Computed values

Q: What does HSE06+D3(BJ) give for monoclinic BiSbTe2Br2 (Pm)?
A: The volume is 33 Å3/atom.

Q: What does HSE give for tetragonal PtB (P4/nmm)?
A: The volume is 11 Å3/atom.
Experimentally, PtB (P63/mmc) has a volume of 9.91 Å³/atom (diffraction).

Q: What does GGA-PBEsol give for orthorhombic Ba3SiO (Imma)?
A: The highest Γ-point phonon frequency of the simulation cell is 309.9 1/cm.

Task: estimate the MS1 result for rhombohedral Na3Ag3Sb2 (R-3m).
Answer: volume 26 Å3/atom

Q: What does HSE give for monoclinic PtCo4Pd (P2/m) (on the lattice of MnCo4Pd) (remark: doubtful: a control may not isolate what it is meant to, or may not be quite as described)?
A: The DOS within ~0.2 eV of E_F is 0.415 states/eV per atom, the spin polarization around the Fermi energy is -38.51 % and the highest spin magnetic moment among all atomic sites is 2.297 μ_B.

Task: estimate the MACE-MPA-0 (machine-learned potential) result for MgHgTe2 (C2/m).
Answer: volume 32 Å3/atom

Task: estimate the r²SCAN result for rhombohedral GaAlO3 (R-3).
Answer: volume 9 Å3/atom

Q: What does HISS give for monoclinic IrRh2P3I5Cl (Cm)?
A: The calculated energy band gap is 0.9 eV.

Q: What does vdW-DF3-opt1 give for rhombohedral ZrSe2 (R-3m)?
A: The frequency of the lowest Γ-point optical mode (negative values denote imaginary frequencies) is 105.6 1/cm.

Q: What does r²SCAN give for rhombohedral CdIn2SnO6 (R3)?
A: The volume is 13 Å3/atom.

Q: What does r²SCAN+D4 give for 9R-BaSiO3 (-1.5% uniaxial strain along [1-100])?
A: The frequency of the lowest Γ-point optical mode (negative values denote imaginary frequencies) is 113.8 1/cm, the one-third of the trace of the high-frequency dielectric tensor is 3.673 and the isotropically averaged refractive index n(λ → ∞) is 1.917.
Experiment gives unstrained BaSiO3 (amorphous) a refractive index of 1.646 (at 589 nm).

Task: estimate the r²SCAN result for VCoGa2 (P4/mmm).
Answer: ΔH_f -0.2 eV/atom